DFT results

When BaSn2Te3 (P-3m1) is calculated with DFT-HSE06, the volume is 36 Å³/atom.

When Ca3Y (Cmmm, no. 65) (external pressure of 4 GPa) is calculated with WC, the volume is 32 Å³/atom.

We ran SevenNet-0 (machine-learned potential) on Fe5Pb2Ge (I4/mmm) and found that its volume is 15 Å³/atom.

When BaNb7O9 (P4/mmm) is measured, the volume is 12.86 Å³/atom (diffraction). We ran DFT-PBEsol on BaNb7O9 (P4/mmm, no. 123) and found that its volume is 13 Å³/atom.

When Cu2GeSb2Sr (P-3m1, no. 164) (+2% isotropic strain within the (0001) plane) is calculated with DFT-HSE06, the volume is 23 Å³/atom.

We ran SevenNet-l3i5 (machine-learned potential) on CuS2Zn (P3m1, no. 156) and found that its volume is 19 Å³/atom.

We ran BEEF-vdW on AgCuPdS4 (Imma, no. 74) and found that its volume is 20 Å³/atom.

When GaIrNiSc (P63mc, no. 186) is calculated with PET-OMat-S (machine-learned potential), the volume is 16 Å³/atom.

When MnNiPd (C2/m, no. 12) (external pressure of 2.5 GPa) is calculated with SevenNet-l3i5 (machine-learned potential) (remark: doubtful: it relaxed to a cell whose proportions differ from the given one's by over 8%), the volume is 13 Å³/atom.

We ran DFT-r2SCAN on Al4Ga2InN10Sc3 (C2, no. 5) and found that its volume is 12 Å³/atom.

When Hg3Ir2Sc3 (P-62m, no. 189) is calculated with DFT-r2SCAN, the volume is 19 Å³/atom.

When tantalum monophosphide (Fm-3m, no. 225) is calculated with DFT-HSE06, the volume is 16 Å³/atom.

When C2Ga2NbZr3 (P-3m1, no. 164) is calculated with DFT-r2SCAN, the volume is 16 Å³/atom.

When Ga5AlN4Sb2 (P3m1) is calculated with DFT-r2SCAN, the volume is 17 Å³/atom.

In the lab, unstrained B4Cr3 (Immm) shows a volume of 8.20 Å³/atom (diffraction). We ran DFT-PBEsol on B4Cr3 (Immm, no. 71) (-2.4% strain applied along the [001] axis) and found that its volume is 8 Å³/atom.

We ran DFT-r2SCAN on Cu4PdSn (C2, no. 5) and found that its volume is 14 Å³/atom.